First-principles data

r2SCAN predicts that TaRh2 [Cmcm] has a volume per atom of 15.0 Å³/atom. PBEsol gives NiCu2In3 [P3m1] a volume per atom of 17.9 Å³/atom. r²SCAN+D3(BJ) gives HSF [P212121] (remark: doubtful: it relaxed to a cell whose proportions differ from the given one's by over 8%) a volume per atom of 11.9 Å³/atom. revTPSS predicts that Sr2SnF8 [C2/m] has a formation enthalpy of -3.28 eV atom⁻¹. B3PW91 gives Cr₂InNaO₈ [C2/m, monoclinic] (in the unit cell of NaGaCr₂O₈) a computed smallest direct gap of 4.248 eV. HSEsol predicts that Cu₂Ru₃Ba [P6/mmm, hexagonal] has a volume per atom of 16.6 Å³/atom. r2SCAN predicts that LiMgIr8Zn2Ga4 [I4/mmm] has a theoretical density of 15.09 g/cm³, a mean nearest-neighbor separation of 2.591 Å, a length of lattice vector a of 6.011 Å, a c of 12.05 Å and an average Ir-site bond length (14 nearest neighbors) of 2.778 Å. optB88-vdW predicts that Cu₄IrTa [F4̄3m, cubic] has a DOS within ~0.2 eV of E_F of 0.241 states/eV per atom, a G_VRH of 95.16 GPa, a polycrystalline Young's modulus (Hill) of 250.5 GPa, a C11 of 369.6 GPa, a C12 of 155.9 GPa and a C44 of 88.06 GPa. r²SCAN0 predicts that ordered Sc₀.₂₅Ga₀.₇₅N [P4̄3m, cubic] has a computed band gap E_g of 4.65 eV. PBEsol gives TaW2Mo5 [I4/mmm] a volume per atom of 15.6 Å³/atom. PBEsol gives Cd₂SrP₂ [P3̄m1, trigonal] a theoretical density of 5.354 g/cm³, a mean nearest-neighbor separation of 2.713 Å, a length of lattice vector a of 4.317 Å, a c of 7.196 Å and an average Sr-site bond length (6 nearest neighbors) of 3.084 Å. In experiments on Cd2SrP2 (P-3m1), a = 4.338 Å (powder, Guinier X-ray diffraction). r2SCAN gives Bi₂Au₃La₃AsH₃ [R3, rhombohedral] a formation enthalpy of -0.78 eV atom⁻¹. PBEsol+SOC predicts that MnCuKCl₆ [P312, trigonal] has a computed band gap E_g of 0.00 eV. HSEsol gives Zn₇W [Fm3̄m, cubic] a DOS within ~0.2 eV of E_F of 0.182 states/eV per atom. TASK gives SeO₂ [Pmc2₁, orthorhombic] (under biaxial strain of +1.5% in the (100) plane, other dimensions fixed) an optical absorption threshold at 10 per micron of 5.128 eV, a R(589 nm) of 9.854 %, a refractive index at 589 nm of 1.915, an extinction coefficient at 589 nm of 0.000, a refractive index at 193 nm of 2.146 and an extinction coefficient at 193 nm of 1.014. As measured, unstrained SeO2 (P42/mbc) has a refractive index of 1.76 (at 589 nm). r²SCAN+rVV10 gives PdNiY₂Si [Imm2, orthorhombic] a DOS within ~0.2 eV of E_F of 0.688 states/eV per atom.